Computed values

At the HSE06 level, CaInGe (space group P63/mmc) shows a density of states N(E) averaged over approximately E_F ± 0.4 eV of 0.160 states/eV per atom.
According to HSE06, Al₃GaN₂PSb (space group Amm2, #38) (remark: doubtful: it includes the strain energy of another functional's geometry) has a mixing energy relative to Ga₄N₂PSb and Al₄N₂PSb in the Amm2 structure of -1.663 meV per atom.
At the HSE06 level, Fe7InC2 (space group Fm-3m) (remark: doubtful: the run may have ended in a false, metastable or unconverged electronic or spin state) shows a single-crystal elastic constant C11 of 139.4 GPa, a single-crystal elastic constant C12 of 210.8 GPa, a single-crystal elastic constant C44 of 58.37 GPa and an ω_max(Γ) of the simulation cell of 720.6 cm-1.
According to SG4, a neutral Ir_In center in Ir₇In (space group Fm3̄m, #225) (In-rich environment, 32 atoms per supercell) (remark: doubtful) has a formation energy of -0.3 eV.
According to TPSS, a neutral V_O center (site 2 of 3) in CaMg₃O₄ (space group Pmmm, #47) (32-atom host supercell) has a calculated largest E_g near the Fermi energy of 2.687 eV and a calculated energy separation between the highest filled and lowest empty states of 2.687 eV.
At the HSE06 level, the (110) surface of Ba4SbBr5 (space group C2/m) (4.7 Å film) shows a mean nearest-neighbour distance of 3.231 angstrom, a film thickness (nucleus to nucleus) of 3.537 angstrom and a shortest interatomic contact of 3.196 angstrom.
According to BEEF-vdW, a neutral Zn vacancy in Hf5Ru4Zn (space group P4/mmm) (40-atom cell, from the pure elements) (remark: doubtful: it includes the strain energy of another functional's geometry) has a formation energy of 1.6 eV.
According to r2SCAN+SOC, the (001) surface of Pd3CuZn (space group Cmcm) (6.1 Å film) has a density of states N(E) averaged over approximately E_F ± 0.2 eV of 0.504 states/eV per atom.
According to r2SCAN+rVV10, a neutral V_Cl center (2-fold site) in GeFCl (space group P1, #1) (36-atom host supercell) has a net spin magnetization integrated over the cell of 1 Bohr magnetons and a largest local spin magnetic moment μ_spin of 0.209 Bohr magnetons.
At the PET-OMat-S (machine-learned potential) level, Nb3VB4 (space group Pc) shows an enthalpy of formation of -0.7 eV atom⁻¹.
According to r²SCAN, L21 TiRu₂Ge has an a-axis lattice constant of 6.039 angstrom, a density of 9.730 g/cm³, a mean nearest-neighbour distance of 2.615 angstrom and a shortest interatomic contact of 2.615 angstrom. As measured, it has a = 6.034 Å (polycrystal, 300 K, powder X-ray diffraction).
According to PBEsol, a (100) film of ThPd2Ge2 (about 8 Å thick, with Ga for the outermost Ge) has a calculated energy gap of 0.0 eV.
According to r²SCAN, a F_C center in MAX-phase V₂GaC (substitution level 1/8) has a density of states N(E) averaged over approximately E_F ± 0.4 eV of 0.602 states/eV per atom.
At the PBEsol level, the (001) V₂MoO₆ surface (space group P4₂/mnm, #136) (slab thickness = 12.3 Å) (remark: doubtful) shows a surface energy per unit area of 1.4 J/m2.
At the r2SCAN+D3(BJ) level, Bi substituting for Hf in HfAt4 (space group P-1) (1 in 6) shows a ΔE_sub of 3.0 eV.
At the PBEsol level, an isolated sheet of ordered AlTe₀.₅Se₀.₅ shows a mixing energy relative to isostructural AlTe and AlSe sheets of 12.06 meV per atom.